Computed values

Calculations on ordered Al2Se1.5Te1.5 [P2/m] with PBE+D3(BJ) yield a density of electronic states g(E) within roughly 0.2 eV on either side of the Fermi level of 0.182 states/eV per atom.
Calculations on Co3RhAl4 [Im-3m] ((110) plane strained biaxially by -2.25%, remaining dimensions unchanged) with GGA-PBE yield a density of electronic states g(E) within roughly 0.2 eV on either side of the Fermi level of 0.378 states/eV per atom and a mean in-plane normal stress in the tension-positive convention of -11.38 GPa.
With RPBE, we obtain for AlB2-type scandium diboride a density of electronic states g(E) within roughly 0.2 eV on either side of the Fermi level of 0.308 states/eV per atom and a mean Fermi velocity ⟨vF⟩ of 5.943 10⁵ m/s.
Calculations on a sheet of FeI2 (+2% biaxial strain in its plane) with GGA-PBE (remark: not the ground state) yield a density of electronic states g(E) within roughly 0.2 eV on either side of the Fermi level of 1.176 states/eV per atom, a DOS spin polarization near EF of -100 %, a largest on-site spin moment of 3.470 μ_B, a strain energy of 5.379 meV atom⁻¹ and an average in-plane stress (tensile positive) of 0.747 N/m.
With r²SCAN, we obtain for MnCo3Ni [R3m] (external pressure of 4 GPa) a density of electronic states g(E) within roughly 0.2 eV on either side of the Fermi level of 0.920 states/eV per atom, a DOS spin polarization near EF of -45.39 % and a largest on-site spin moment of 2.656 μ_B.
Calculations on elpasolite-type Cs2KAgF6 with rSCAN yield a density of electronic states g(E) within roughly 0.2 eV on either side of the Fermi level of 1.046 states/eV per atom.
With GGA-PBEsol, we obtain for CoFe [Cm] (+2.4% strain along [100], no Poisson relaxation) a density of electronic states g(E) within roughly 0.2 eV on either side of the Fermi level of 0.800 states/eV per atom, a DOS spin polarization near EF of -62.61 %, a largest on-site spin moment of 2.620 μ_B, a strain energy of 5.958 meV atom⁻¹ and a uniaxial tensile stress (negative in compression) of 7.427 GPa. When unstrained CoFe (CuZn type, Pm-3m) is measured, the ordered moment is 3 μB (for Fe, ordered state).
With GGA-PBEsol, we obtain for Ti4MoN5 [P-6m2] (lattice fixed to that of W4MoN5) a density of electronic states g(E) within roughly 0.2 eV on either side of the Fermi level of 0.793 states/eV per atom.
With GGA-PBE, we obtain for Cu2NiSn [Cmcm] a density of electronic states g(E) within roughly 0.2 eV on either side of the Fermi level of 0.464 states/eV per atom.
Calculations on NaTl-type LiIn with PBEsol+SOC yield a density of electronic states g(E) within roughly 0.2 eV on either side of the Fermi level of 0.225 states/eV per atom and a mean Fermi velocity ⟨vF⟩ of 5.727 10⁵ m/s.
With optB88-vdW, we obtain for FeVS2Se2 [P-6m2] a density of electronic states g(E) within roughly 0.2 eV on either side of the Fermi level of 0.537 states/eV per atom, a DOS spin polarization near EF of -31.65 % and a largest on-site spin moment of 1.249 μ_B.
Calculations on rocksalt vanadium(IV) carbide (-1% (001) biaxial strain) with r²SCAN yield a density of electronic states g(E) within roughly 0.2 eV on either side of the Fermi level of 0.530 states/eV per atom, a mean Fermi velocity ⟨vF⟩ of 4.958 10⁵ m/s, a strain energy of 4.373 meV atom⁻¹ and a mean in-plane normal stress in the tension-positive convention of -7.957 GPa.
Calculations on TiCu [P4/nmm] (-3% biaxial strain in the (001) plane) with r²SCAN yield a density of electronic states g(E) within roughly 0.2 eV on either side of the Fermi level of 0.535 states/eV per atom and a mean Fermi velocity ⟨vF⟩ of 4.399 10⁵ m/s.
Calculations on La2AuAs3Si3 [Amm2] (external pressure of 1 GPa) with GGA-PBEsol yield a density of electronic states g(E) within roughly 0.2 eV on either side of the Fermi level of 0.441 states/eV per atom.
With GGA-PBEsol, we obtain for NiTeSe [P3m1] (+1% uniaxial strain along [0001]) a density of electronic states g(E) within roughly 0.2 eV on either side of the Fermi level of 0.490 states/eV per atom, a mean Fermi velocity ⟨vF⟩ of 5.493 10⁵ m/s, a strain energy of 0.398 meV atom⁻¹ and a uniaxial tensile stress (negative in compression) of 0.675 GPa.
With revPBE, we obtain for Cu3Au-type PtCu3 a density of electronic states g(E) within roughly 0.2 eV on either side of the Fermi level of 0.446 states/eV per atom.
Calculations on rocksalt hafnium(III) nitride [Fm-3m] (under uniaxial strain of -3% in the [001] direction) with GGA-PBEsol yield a density of electronic states g(E) within roughly 0.2 eV on either side of the Fermi level of 0.287 states/eV per atom, a mean Fermi velocity ⟨vF⟩ of 11.19 10⁵ m/s, a strain energy of 22.23 meV atom⁻¹ and a uniaxial tensile stress (negative in compression) of -21.11 GPa.
Calculations on CoCu [Cmmm] with GGA-PBEsol yield a density of electronic states g(E) within roughly 0.2 eV on either side of the Fermi level of 1.016 states/eV per atom, a mean Fermi velocity ⟨vF⟩ of 3.164 10⁵ m/s, a DOS spin polarization near EF of -67.01 % and a largest on-site spin moment of 1.604 μ_B.
Calculations on NbPtS2Se2 [C2/m] with rVV10 yield a density of electronic states g(E) within roughly 0.2 eV on either side of the Fermi level of 0.595 states/eV per atom.
With TPSS, we obtain for strontium zirconium selenide [P6_3/mmc] (external pressure of 2 GPa) (remark: doubtful) a density of electronic states g(E) within roughly 0.2 eV on either side of the Fermi level of 0.222 states/eV per atom.
With rVV10, we obtain for TaNb3CN3 [Pmm2] (-0.5% uniaxial strain along [001]) a density of electronic states g(E) within roughly 0.2 eV on either side of the Fermi level of 0.371 states/eV per atom.
With revPBE, we obtain for cubic Laves phase NbCr2 a density of electronic states g(E) within roughly 0.2 eV on either side of the Fermi level of 1.117 states/eV per atom.
Calculations on LiZnB2 [P-6m2] (external pressure of 6 GPa) with PBE+D3 yield a density of electronic states g(E) within roughly 0.2 eV on either side of the Fermi level of 0.140 states/eV per atom.
With GGA-PBEsol, we obtain for W2Re [Fmmm] (+1% (001) biaxial strain) a density of electronic states g(E) within roughly 0.2 eV on either side of the Fermi level of 0.773 states/eV per atom, a mean Fermi velocity ⟨vF⟩ of 6.584 10⁵ m/s, a strain energy of 5.178 meV atom⁻¹ and a mean in-plane normal stress in the tension-positive convention of 5.306 GPa.
Calculations on Ba2CoMoO6 [Fm-3m] with SCAN (remark: doubtful: the cell's symmetry or starting geometry may have kept it from a lower structure) yield a density of electronic states g(E) within roughly 0.2 eV on either side of the Fermi level of 0.468 states/eV per atom.
With DFT-LDA, we obtain for ordered Ca0.5Sr0.5NbO3 [P4/mmm] (remark: doubtful) a density of electronic states g(E) within roughly 0.2 eV on either side of the Fermi level of 0.243 states/eV per atom.
Calculations on CoAg2Cu [P-6m2] (+0.5% biaxial strain in the (0001) plane) with GGA-PBE (remark: doubtful) yield a density of electronic states g(E) within roughly 0.2 eV on either side of the Fermi level of 0.700 states/eV per atom.
With GGA-PBE, we obtain for Si4C3Ge [Cm] (under uniaxial strain of -4.5% in the [100] direction) a density of electronic states g(E) within roughly 0.2 eV on either side of the Fermi level of 0.111 states/eV per atom, a strain energy of 23.56 meV atom⁻¹ and a uniaxial tensile stress (negative in compression) of -12.66 GPa.
With r²SCAN, we obtain for antiperovskite Mn3GaC (lattice fixed to that of Mn3AlC) a density of electronic states g(E) within roughly 0.2 eV on either side of the Fermi level of 0.744 states/eV per atom, a DOS spin polarization near EF of -0.68 % and a largest on-site spin moment of 2.781 μ_B. Experiment gives unstrained Mn3GaC (cubic perovskite type, Pm-3m) an ordered moment of 1.8 μB (for Mn, 4.2 K, antiferromagnetic state, neutron diffraction).
With rSCAN, we obtain for Sn4PbGe3 [P3m1] a density of electronic states g(E) within roughly 0.2 eV on either side of the Fermi level of 0.127 states/eV per atom.
With DFT-LDA, we obtain for TiTaAl6 [P4/mmm] a density of electronic states g(E) within roughly 0.2 eV on either side of the Fermi level of 0.274 states/eV per atom.
With GGA-PBEsol, we obtain for iron monoaluminide [Pm-3m] (-1% (001) biaxial strain) a density of electronic states g(E) within roughly 0.2 eV on either side of the Fermi level of 1.113 states/eV per atom, a mean Fermi velocity ⟨vF⟩ of 3.043 10⁵ m/s, a DOS spin polarization near EF of -76.05 % and a largest on-site spin moment of 0.753 μ_B. Experimentally, unstrained FeAl (Pm-3m) has an ordered moment of 0 μB (for Fe).